DFT results

DFT (PBE) predicts that hexagonal HCdOF (space group P6<sub>3</sub>mc) has a computed band gap of 2.16 eV. Measurements on unstrained SnCsBr2I (phase not stated) find an optical gap of 1.65 eV (Tauc plot). HSE06@PBE gives orthorhombic SnCsBr<sub>2</sub>I (space group Amm2) (+2% uniaxial strain along [001]) a computed band gap of 0.42 eV. GFN1-xTB (tight binding) gives hexagonal MoW<sub>2</sub>NbSe<sub>8</sub> (space group P-6m2) (remark: doubtful: it relaxed to a cell whose proportions differ from the given one's by over 8%) an elastic constant C<sub>33</sub> of 86.56 GPa, an elastic constant C<sub>44</sub> of 8.15 GPa and a Poisson's ratio ν<sub>H</sub> in the Hill approximation of 0.282. PET-OMat-S+D3(BJ) (machine-learned potential) predicts that trigonal AlGaN<sub>2</sub> (space group P3m1) has an average volume per atom of 11.0 Å3/atom. DFT (PBEsol) gives HfZrC2 (space group P4/mmm) a formation enthalpy of -0.98 eV atom⁻¹. DFT (PBEsol) gives Ga3ScO6 (space group Cm) (-3.6% biaxial strain in the (001) plane) an average volume per atom of 10.7 Å3/atom. DFT-LDA predicts that monoclinic ReWTaAsP<sub>2</sub> (space group Cm) has an average volume per atom of 14.7 Å3/atom. DFT-LDA predicts that Na2Cd3Te4 (space group P-43m) has a ρ<sub>calc</sub> of 5.182 g/cm³, a mean nearest-neighbour distance of 2.846 angstrom, a lattice parameter a of 6.591 angstrom and an average distance from the Cd site to its 4 nearest neighbors of 2.849 angstrom. PET-OMAD-S (machine-learned potential) predicts that monoclinic WGeSi<sub>2</sub>O<sub>8</sub> (space group Pm) (remark: without LO-TO splitting) has a highest optical phonon frequency at Γ of 884 1/cm. DFT (PBE) predicts that tetragonal CrVNd<sub>2</sub>O<sub>6</sub> (space group P4/mmm) has an average volume per atom of 11.5 Å3/atom. PET-OMat-S (machine-learned potential) predicts that trigonal Zn<sub>6</sub>S<sub>5</sub>Te (space group P3m1) has a B<sub>0</sub> of 59 GPa. DFT (PBEsol) gives tetragonal GaInSc<sub>3</sub>N<sub>5</sub> (space group I4mm) (remark: doubtful) an orientationally averaged effective hole mass (harmonic average) of 0.319 mₑ. DFT-LDA gives fluorite-type CoSi<sub>2</sub> (+3% uniaxial strain along [110], other dimensions held) a minimum optical phonon frequency ω<sub>min</sub> at the Γ point (imaginary modes negative) of 310.8 1/cm. PBE+D3(BJ) gives Mo3ReSe8 (space group Pmm2) a formation enthalpy of -0.55 eV atom⁻¹. WC predicts that trigonal SnSi<sub>5</sub>C<sub>3</sub>Ge<sub>3</sub> (space group P3m1) (+0.5% uniaxial strain along [0001]) has a density of states N(E) averaged over approximately E<sub>F</sub> ± 0.4 eV of 0.131 states/eV per atom. PET-OMat-S (machine-learned potential) predicts that monoclinic Co<sub>3</sub>Ir<sub>4</sub>Ru (space group P2) has a formation enthalpy of 0.05 eV atom⁻¹. PBE+U predicts that monoclinic V<sub>2</sub>NiP<sub>2</sub>O<sub>10</sub> (space group P2<sub>1</sub>/c) has a magnetic moment of 0.27 μ_B/atom. When InN (P63mc) is measured, the volume is 15.39 Å³/atom (diffraction). DFT (PBE) predicts that hexagonal InN has an average volume per atom of 16.5 Å3/atom. DFT (PBEsol) predicts that trigonal Pb<sub>2</sub>TiC<sub>3</sub> (space group P3m1) has a formation enthalpy of 1.28 eV atom⁻¹. When BiSe (P-3m1) is measured, the formation enthalpy is -0.249 eV/atom (298.15 K, direct synthesis calorimetry). DFT-LDA gives BiSe (space group Fm-3m) (remark: doubtful: it includes the strain energy of another functional's geometry) a formation enthalpy of -0.17 eV atom⁻¹. DFT (PBEsol) gives tetragonal NaO (space group P4<sub>2</sub>/mmc) a minimum optical phonon frequency ω<sub>min</sub> at the Γ point (imaginary modes negative) of -780.1 1/cm. DFT (PBE) gives W2GeSiO8 (space group Cmm2) a density of states N(E) averaged over approximately E<sub>F</sub> ± 0.4 eV of 0.316 states/eV per atom. MACE-MPA-0 (machine-learned potential) gives cubic NbZrBa<sub>2</sub>O<sub>6</sub> (space group Fm-3m) an average volume per atom of 14.9 Å3/atom. GFN1-xTB (tight binding) gives orthorhombic Si<sub>7</sub>C<sub>3</sub> (space group Imm2) a density of states N(E) averaged over approximately E<sub>F</sub> ± 0.2 eV of 0.259 states/eV per atom. r2SCAN meta-GGA predicts that tetragonal Ruddlesden-Popper Sr3Hf2O7 (space group I4/mmm) (at 1.5 GPa) has a computed smallest valence-to-conduction band gap at the same k-point of 4.486 eV. SevenNet-0 (machine-learned potential) predicts that monoclinic Cd<sub>4</sub>SiS<sub>6</sub> (space group Cc) (+3.6% shear strain between [010] and [100]) has a total energy per atom referenced to zero strain of 1.407 meV per atom and a shearing stress of 0.516 GPa. r2SCAN meta-GGA gives monoclinic WGeSi (space group C2/m) a lattice parameter a of 8.625 angstrom, a lattice constant b of 3.266 angstrom, a c-axis lattice parameter of 6.551 angstrom, a ρ<sub>calc</sub> of 11.07 g/cm³, a mean nearest-neighbour distance of 2.607 angstrom and an angle between the a and c axes of the conventional cell of 112.3 deg. SevenNet-l3i5 (machine-learned potential) predicts that Pb2Ti2N3F3 (space group Pmmm) has a minimum optical phonon frequency ω<sub>min</sub> at the Γ point (imaginary modes negative) of -187.2 1/cm. Measurements on CaCO3 (Ama2) at ambient pressure find a volume of 12.51 Å³/atom (293 K, diffraction). DFT (PBE) gives vaterite CaCO<sub>3</sub> (Ama2 model) (at 2.5 GPa) an average volume per atom of 12.3 Å3/atom. DFT (PBE) predicts that rhombohedral Al<sub>4</sub>P<sub>3</sub>Sb (space group R3m) (-2% uniaxial strain along [0001]) has an average volume per atom of 22.7 Å3/atom. PET-OMat-S (machine-learned potential) gives monoclinic Ni<sub>2</sub>Pt<sub>2</sub>GeSi<sub>3</sub> (space group Pm) (remark: without LO-TO splitting) a highest optical phonon frequency at Γ of 393 1/cm. rVV10 predicts that HfZr3O8 (space group I-42m) (at 12 GPa) has an orientationally averaged effective hole mass (harmonic average) of 1.066 mₑ.